Computed values

1. MoW2S5Se, neutral antisite S on the W sublattice (next to 5 S and 1 Se) in a sheet, 27-atom supercell, referenced to the pure elements: DFT-r2SCAN ΔEf 6.1 eV
2. CoMn (space group P-6m2), (11-20) face, 6.1 Å slab: WC (remark: doubtful) net magnetic moment μ 0.8 μB per atom
3. Bi4Sb2Te9, neutral antisite Bi on the Te sublattice (next to 3 Bi) in a sheet, supercell of 30 atoms: PBEsol+D3(BJ) (remark: doubtful) work function Φ 5.2 eV
4. silver indium selenide (space group P4/nmm): WC electronic density of states near the Fermi level (within about 0.4 eV) 0.304 states/eV per atom
5. Si3As3N (space group P6_3/m), (0001) face, 9.6 Å slab: PBEsol+D3(BJ) conduction band minimum below the vacuum level 4.0 eV
6. BiSbSTe2 (space group R3m): PBE+D3(BJ) heat of formation -0.3 eV/atom
7. ZrO2 (space group Pca21), (100) surface, 7.9 Å film: PBE0@PBE calculated band gap 6.2 eV; vs measured: bulk ZrO2 (P21/c): band gap 5.5 eV
8. 2H-WSSe, ultrathin sheet, N = 3 layers: PBE+D3(BJ) calculated band gap 0.4 eV; vs measured: WSSe (P3m1): optical gap 1.84 eV (film, 1 layer, photoluminescence band centre)
9. AlInCu, (110) surface slab, ca. 9 Å thick: DFT-PBEsol work function Φ 4.5 eV
10. thallium lead iodide (space group Cmcm), (1 1 0) face, 13.1 Å slab: DFT-r2SCAN conduction band minimum below the vacuum level 3.5 eV
11. Ga2NP (space group P3m1), neutral vacancy on the P sublattice (site 1 of 2), supercell of 32 atoms: DFT-HSE06 calculated gap between the highest occupied and lowest unoccupied levels 0.000 eV, maximum atom-resolved spin moment 0.106 μB
12. nickel selenide (space group P4/nmm), ultrathin sheet, 1L: optB86b-vdW (remark: doubtful) electronic density of states near the Fermi level (within about 0.2 eV) 1.910 states/eV per atom